First-principles data

| crystal | symmetry | experiment | functional | remark | atomic volume [Å3/atom] |
|---|---|---|---|---|---|
| Sr2GeMnO6 | P-3m1, trigonal | - | MACE-MPA-0 (machine-learned potential) | not the ground state | 13.0 |
| tetragonal BaFe2As2 | I4/mmm | volume 20.43 Å³/atom (293 K, diffraction) | PET-MAD-S 1.6 (machine-learned potential) | - | 19.5 |